First-principles data

In3Sn intermetallic in Cm, #8 | DFT-PBEsol | bulk modulus: 39 GPa
ordered GeSe0.25S1.75, 2D slab | DFT-PBEsol | mean distance to the nearest neighbour: 2.414 Å | height between the outermost atoms: 2.941 Å | lattice constant a: 6.834 Å | mean distance from the Ge site to its 6 nearest neighbours: 2.423 Å
Ge2Bi2SeTe4 in Cm | DFT-r2SCAN (remark: doubtful: it includes the strain energy of another functional's geometry) | formation energy: -0.09 eV per atom
Sn2HfSSe5, 2D slab | DFT (LDA) | theoretical band gap: 0.23 eV
sodium sulfide Na2S in P6_3/mmc, #194 | DFT-PBEsol | theoretical smallest direct gap: 1.698 eV
tetrataenite (FeNi), +1% biaxial strain in the (001) plane, other dimensions held | EAM (force field) | energy relative to the unstrained cell: 1.971 meV/atom | mean in-plane stress, positive in tension: 2.756 GPa
ZnMnPI in Cm, #8, +0.75% biaxial strain in the (010) plane | DFT-PBE | lattice constant a: 7.105 Å | lattice constant b: 4.189 Å | lattice constant c: 7.561 Å | density: 4.316 g/cm³ | mean distance to the nearest neighbour: 2.433 Å | shortest distance from P to its first shell of neighbours: 2.256 Å
indium scandium oxide InScO3 in R3c, #161 | DFT-PBE | lowest optical phonon at the zone centre (negative if imaginary): 134.3 cm⁻¹ | mean electronic relative permittivity: 4.805 | long-wavelength refractive index (mean over directions): 2.192 | birefringence (extraordinary less ordinary index): -0.071
silver cadmium antimonide AgCdSb in F-43m, #216 | DFT (LDA) (remark: without LO-TO splitting) | highest zone-center phonon frequency: 139 cm⁻¹
Ca3GeS in Imma, #74, -1.5% uniaxial strain along [010] | DFT-r2SCAN | volume: 28.2 Å³ per atom
titanium tantalum silicide TiTaSi4 in F222, #22, -3% biaxial strain in the (001) plane | SevenNet-l3i5 (machine-learned potential) | volume: 13.9 Å³ per atom
AuCuSn2 intermetallic in P-31m, #162, +2.4% uniaxial strain along [1-100] | PBE+D3(BJ) | volume: 21.2 Å³ per atom
vanadium ruthenium sulfide VRuS4 in P2_1/c, #14, at 5 GPa | DFT (LDA) | density of states within about 0.4 eV of the Fermi level: 0.413 states/eV per atom | spin polarisation near the Fermi level: 7.31 % | largest spin moment on one atom: 2.068 μB
Cd6SeTe5 in Cm, #8 | PET-MAD-S 1.6 (machine-learned potential) | volume: 34.1 Å³ per atom
tungsten tin telluride WSnTe4 in P3m1, #156, at 1.5 GPa | rev-vdW-DF2 (remark: doubtful: the result may have an error that comes from the set-up or the analysis) | density of states within about 0.2 eV of the Fermi level: 0.554 states/eV per atom
TiTaNbRu3 in Pmm2, -1.5% biaxial strain in the (001) plane | DFT-PBEsol (remark: doubtful) | energy relative to the unstrained cell: 6.421 meV/atom
L10 NiCu in P4/mmm, #123, +1% uniaxial strain along [100] | MEAM (force field) | energy relative to the unstrained cell: 0.662 meV/atom | uniaxial stress, positive in tension: 1.831 GPa
wurtzite ZnO in P6_3mc, #186, -1.5% biaxial strain in the (0001) plane | Tersoff (force field) (remark: without LO-TO splitting) | highest zone-center phonon frequency: 677 cm⁻¹ [experimental value: unstrained ZnO (P63mc): highest zone-centre phonon 551.7 cm⁻¹ (single crystal, 10 K, inelastic neutron scattering)]
ScAuF4 in R-3m | DFT-PBE | formation energy: -2.57 eV per atom
Ta3Hf3BC5 in Cm, #8 | DFT-PBEsol | lattice constant a: 13.98 Å | lattice constant b: 3.205 Å | lattice constant c: 6.434 Å | density: 13.60 g/cm³ | mean distance to the nearest neighbour: 2.242 Å | β of the conventional cell: 103.3 °
ordered Ta0.75Nb0.25W0.25Mo0.75 in Cmm2, #35, +0.5% biaxial strain in the (001) plane | AM05 | volume: 16.4 Å³ per atom
zinc gold aluminum oxide ZnAuAlO4 in R3m, #160, at 4 GPa | DFT (LDA) | density of states within about 0.2 eV of the Fermi level: 0.322 states/eV per atom
CsI in Fm-3m, +2% biaxial strain in the (111) plane | DFT-PBEsol | static dielectric constant: 5.7 [experimental value: unstrained CsI (Pm-3m): static permittivity 6.31]
rutile MgF2 in P42/mnm | DFT-HSE06 | theoretical smallest direct gap: 9.343 eV [experimental value: optical gap 11.8 eV (single crystal, approximate one-photon absorption edge)]